Calculated properties

r²SCAN+U run on triclinic CrLi2O3 (P-1) finished: ΔEf = -2.14 eV per atom
r2SCAN run on CsCl-type muriate of potash finished: ρ_calc = 2.31 g/cm^3, energy above the convex hull of competing phases = 49 meV per atom, cohesive energy = 3.26 eV per atom; vs experimental value: KCl (Fm-3m): cohesive energy = 3.24 eV per atom; KCl (sylvite, Fm-3m): density = 2 g/cm³ (specific gravity)
r2SCAN run on Sb2O3 (C2/m) finished: ρ_calc = 5.24 g/cm^3, energy above the convex hull of competing phases = 29 meV per atom, cohesive energy = 4.10 eV per atom; vs experimental value: Sb2O3 (phase not stated): density = 5.5 g/cm³, cohesive energy = 4.14 eV per atom (heats of formation)
r2SCAN run on hexagonal AuCeSb (P6_3/mmc) finished: average volume per atom = 26.4 Å³ per atom; vs experimental value: volume = 25.56 Å³/atom (295 K, diffraction)
HSE06 run on rhombohedral AgAlS2 (silver thioaluminate) (R-3m) finished: calculated band-gap energy = 1.91 eV; vs experimental value: AgAlS2 (I-42d): band gap = 3.13 eV (single crystal, room-temperature gap)
PBE run on orthorhombic FeLiCl4 (Pmn2_1) finished: ΔEf = -1.18 eV per atom
r2SCAN run on tetragonal V2TiO3 (P4/mmm) finished: average volume per atom = 10.4 Å³ per atom
DD-r²SCANH with spin-orbit coupling run on FeSe2 (Pa-3) finished: difference between the lowest direct and fundamental band gaps (E_dir − Eg) in DD-r2SCANH = 0.00 eV
PBE run on orthorhombic AgMgSr (Pnma) finished: average volume per atom = 28.3 Å³ per atom
PBE run on orthorhombic Ag2Li2Na2S3 (Cmcm) finished: ΔEf = -0.86 eV per atom
r2SCAN run on Ti3WB6 (Amm2) finished: average volume per atom = 9.2 Å³ per atom
r2SCAN run on monoclinic VTi2C2 (C2/m) finished: total magnetic moment per atom = 0.00 μB per atom